Simulation summary

Crystal	Symmetry	Case	Theory	Remark	Calculated minimum vertical band gap [eV]	expt.
zinc-blende lithium iodide	-	-	HSE06	-	5.503	LiI (rock salt, Fm-3m): band gap 6.1 eV (mostly low-temperature values)
HAlO2	Pmn21	+3% biaxial strain in the (001) plane, other dimensions held	PBE	-	5.010	-
YGaN2	P-4m2	+0.75% biaxial strain in the (110) plane	LAK	-	2.276	-
wurtzite AlN	P63mc	at 3 GPa	GW (G0W0@PBEsol)	-	5.911	AlN (hexagonal, P63mc) at ambient pressure: band gap 5.9 eV (293 K)
In2AlN3	P-3m1, no. 164	-	GW (G0W0@PBEsol)	-	1.918	-
zinc-blende cadmium telluride	F-43m, no. 216	+0.5% isotropic strain within the (001) plane	B3PW91	-	1.826	unstrained CdTe (zinc blende, F-43m): band gap 1.47 eV (298 K)
NaCl-type strontium selenide	-	-3% isotropic strain within the (001) plane	HSE06@PBE	-	3.545	unstrained SrSe (NaCl type, Fm-3m): smallest direct gap 4.47 eV (single crystal, 2 K, direct gap at X point)
zinc-blende boron arsenide	-	-	PBE0	-	4.864	smallest direct gap 4.12 eV (zinc blende, 300 K, spectroscopic ellipsometry)
lithium arsenide	P6_3/mmc, no. 194	using the Li3P cell parameters	PBE	-	2.107	-
wurtzite BP	P63mc	+0.8% biaxial strain in the (11-20) plane	PBEsol	-	2.606	BP (F-43m): smallest direct gap 4.25 eV (film, photo- and electroreflectance)
wurtzite CdSe	P63mc	-	PBEsol	-	0.502	band gap 1.7 eV (bulk)
stishovite (SiO2)	P42/mnm	-	GW (G0W0@PBE)	-	8.195	optical gap 8.75 eV (single crystal, 290 K, optical absorption threshold)
lithium oxide	Fm-3m, no. 225	-2% isotropic strain within the (001) plane	GW (G0W0@PBEsol)	-	8.212	-
AlBN2	P3m1, no. 156	ε_[1-100] = -1.5%, uniaxial	HSE06@PBE	-	6.555	-
scheelite-type NaO4I	-	-	PBE0@PBE	-	4.694	-
KZnSb	P-6m2	-	TASK	-	1.635	-
TiSiC2	P3m1, no. 156	ε_[11-20] = +1.5%, uniaxial	LDA	doubtful: the k-points may have missed a band edge, or a crossing of bands	1.038	-
In2GaP3	I-4m2, no. 119	-	PBE0@PBE	-	2.290	-
antifluorite potassium telluride	-	ε_[001] = +2%, uniaxial	HSE06@PBE	-	2.865	-
magnesium antimonide	P-3m1, no. 164	-	HSE06@PBE	-	1.744	-
lead titanate	P4mm, no. 99	+0.75% isotropic strain within the (001) plane	r2SCAN0	-	4.388	-
cassiterite (tin dioxide)	-	-1% isotropic strain within the (001) plane	PBEsol	-	1.007	unstrained SnO2 (rutile, P42/mnm): band gap 3.5 eV
KTaO3	Pm-3m	+2% biaxial strain in the (001) plane, other dimensions held	HSE06@PBE	-	4.441	unstrained KTaO3 (Pm-3m): smallest direct gap 4.35 eV (single crystal, spectroscopic ellipsometry)
rhombohedral ScCuO2	-	-	HSE03	-	3.417	optical gap 3.88 eV (3-layer polytype, powder, UV-vis absorption spectra)